Calculated properties

With r2SCAN, we obtain for Na₃HPo (space group Pm-3m) an average QTAIM atomic volume of Na of 10.2 Å3, an average QTAIM atomic volume of H of 17.6 Å3 and an average QTAIM atomic volume of Po of 63.0 Å3.
With r2SCAN, we obtain for Eu₂TiO₅ (space group Pnma) a 300 K effective density of valence-band states N_V of 2.5e+20 cm⁻³, a valence-band separation E_v1 − E_v2 within the VBM spin channel of 0.00 eV and an absolute VBM↑–VBM↓ separation of 0.89 eV.
With r²SCAN+rVV10, we obtain for K2Bi2PaS6 (space group C2/m) a Pa spin moment magnitude (with SOC) of 0.81 μB and a total spin moment M_spin with spin–orbit coupling (SOC) of 0.90 μB per formula unit.
Calculations on ZnMnO₃ (space group C2/m) with r²SCAN+U yield a largest local spin moment inside an integration sphere of 2.64 μB.
With HSE06, we obtain for BiSb₃Te₆ (space group P2₁/m) a calculated minimum vertical gap between the valence and conduction bands of 0.86 eV, a calculated E_g^SOC of 0.18 eV and a calculated direct gap E_g,dir with spin-orbit coupling included of 0.32 eV. As measured, BiSb3Te6 (alloy, R-3m) has a band gap of 0.17 eV (FTIR absorption edge).
With r2SCAN, we obtain for magnesium selenate (space group Pnma) a bulk modulus of 66 GPa.
With r²SCAN+U, we obtain for HoYCr₂O₈ (space group F222) a μ_net without 4f moments of 2 μB per formula unit and a non-4f contribution to the magnetisation of 0.15 T.
With r2SCAN, we obtain for Sc₃Mg₃Ag₂ (space group Pmmm) a real part of the dielectric constant at a wavelength of 633 nm of -3.8 and an imaginary part of the dielectric constant at a wavelength of 633 nm of 13.
Calculations on CsLiPaTe₃ (space group P2₁/m) with r²SCAN+rVV10 yield a number of electrons in occupied 5p states per Cs atom of 6.0, a mean energy of the filled cesium 5p states measured from the valence band edge of -9.03 eV, a number of electrons in occupied 6d states per Pa atom of 2.5, a number of electrons in occupied 5f states per Pa atom of 1.8, a mean energy of the filled protactinium 5f states measured from the valence band edge of -0.72 eV and a number of electrons in occupied 5s states per Te atom of 1.7.
With r2SCAN, we obtain for ErRh3B (space group Pm-3m) an average Bader charge of Er of 1.67 e, an average Bader charge of Rh of -0.54 e and an average Bader charge of B of -0.05 e.
Calculations on ScTaCoRu (space group P4mm) with r2SCAN yield a Sc magnetic moment of -0.09 μB, a Ta magnetic moment of -0.07 μB, a Co magnetic moment of 1.45 μB and a Ru magnetic moment of 0.07 μB.
With r2SCAN, we obtain for NaAg2BiO4 (space group P4/nmm) a number of electrons in occupied 2p states per O atom of 5.0 and a centre of gravity of the occupied O 2p states with respect to the Fermi energy of -3.20 eV.
Calculations on BaPbGeS₄ (space group P2₁/m) with HSE06 yield a calculated minimum vertical gap between the valence and conduction bands of 3.21 eV, a calculated E_g^SOC of 2.96 eV and a calculated direct gap E_g,dir with spin-orbit coupling included of 3.01 eV.
With r2SCAN, we obtain for ScRh2Zn (space group P4/mmm) a shear modulus G of 68.3 GPa, a tensile modulus of 181 GPa, a Poisson's ratio ν of 0.32, a density ρ of 8.93 g/cm3, a bulk modulus of elasticity of 169 GPa and a universal anisotropy index (5G_V/G_R + K_V/K_R − 6) of 0.22.
With r2SCAN, we obtain for ScPtGa (space group P-62m) an elastic modulus c11 of 219 GPa, an elastic modulus c12 of 106 GPa, an elastic modulus c13 of 116 GPa, an elastic modulus c33 of 144 GPa and an elastic modulus c44 of 59.3 GPa.
With r²SCAN+rVV10, we obtain for Ba₂Cu₂SbP (space group P-6m2) an imaginary dielectric function ε_2 (interband only) at 3 eV of 7.8 and an imaginary dielectric function ε_2 (interband only) at 5 eV of 7.6.